With PBEsol, we obtain for strontium gallium arsenide (SrGa$_2$As$_2$) (P2$_1$/c) (-1% biaxial strain parallel to (001)) an electron effective mass m* of 0.30 m_e. With PBE, we obtain for PrFe$_3$Ni$_7$ intermetallic (R$\bar{3}$c) a formation energy per atom of 0.16 eV atom⁻¹. Calculations on tungsten disulfide (WS$_2$) (P$\bar{3}$m1) (under 3 GPa) with GFN1-xTB (tight binding) yield a cell volume per atom of 15.6 Å^3/atom. Measurements on WS2 (R3m) at ambient pressure find a volume of 17.74 Å³/atom (diffraction). Calculations on Co$_2$Cu$_3$Al$_2$ intermetallic (R3m) (+1% (0001) biaxial strain, out-of-plane dimension fixed) with EAM (force field) yield an elastic strain energy of 1.531 meV per atom and a half-trace of the in-plane stress tensor (compression negative) of 1.897 GPa. Calculations on MnPd$_2$Ni intermetallic (Pmm2) (+5.4% shear deformation between [100] and [010]) with PBEsol yield an average distance from each atom to its closest neighbor of 2.549 Å and a d$_{max}$ from Mn to its first coordination shell of 2.866 Å. Calculations on Ta3Nb2C5 (Cm) (+1.5% uniaxial strain along [001]) with optB88-vdW yield an average DOS within approximately ±0.2 eV of the Fermi level of 0.800 states/eV per atom. With rev-vdW-DF2, we obtain for TaMoSe3Te (P3m1) a cell volume per atom of 22.5 Å^3/atom. Calculations on GeSc2Se2Te2 (I-4m2) with r2SCAN yield a theoretical density of 5.139 g/cm^3, an average distance from each atom to its closest neighbor of 2.798 Å, an a-axis length of 5.667 Å, a cell parameter along the c axis of 11.59 Å and a mean bond length between the Sc site and its 6 nearest neighbours of 2.823 Å. With PBEsol, we obtain for manganese cobalt nickel phosphide (Mn$_2$CoNiP$_2$) (P2$_1$/m) a cell volume per atom of 10.9 Å^3/atom. Calculations on lanthanum boride (LaB$_2$) (P6/mmm) with PBE yield a lowest q = 0 optical phonon frequency ν$_{opt}$ (minus sign if imaginary) of 275.2 cm-1. Calculations on Mo$_2$PtAg intermetallic (Pmm2) (-2.4% strain applied along the [010] axis) with EAM (force field) yield a cell volume per atom of 16.5 Å^3/atom. Calculations on cesium cerium oxide (CsCeO$_2$) (P4/mmm) with rSCAN yield a magnetic moment of 0.23 Bohr magnetons per atom. With PBE, we obtain for barium titanate (BaTiO$_3$) (Amm2) a cell volume per atom of 13.7 Å^3/atom. As measured, BaTiO3 (Amm2) has a volume of 12.85 Å³/atom (diffraction). Calculations on PdNiAg$_2$ intermetallic (Pmmm) (↑↓↑↓ spin stacking of (010) planes) with PBE yield a largest local spin magnetic moment μ$_{spin}$ of 0.537 μB and an E − E(FM start) of 0.30 meV per Ni atom. With r2SCAN, we obtain for cobalt nickel silicide (CoNiSi$_4$) (C2/m) (+3% biaxial strain parallel to (001)) (remark: doubtful: the average over energy may be far from the value at the Fermi level itself, and can even change the other way) an average DOS within approximately ±0.4 eV of the Fermi level of 0.186 states/eV per atom. Calculations on LiMg$_2$Hg intermetallic (Fm$\bar{3}$m) with vdW-DF-C09 yield an average DOS within approximately ±0.2 eV of the Fermi level of 0.236 states/eV per atom, an avg. Fermi velocity v$_F$ of 11.80 10⁵ m/s, a Voigt–Reuss–Hill shear modulus of 35.42 GPa, a modulus of elasticity (Hill average) of 88.57 GPa, an elastic stiffness constant C$_{11}$ of 80.59 GPa and an elastic stiffness constant C$_{12}$ of 48.34 GPa.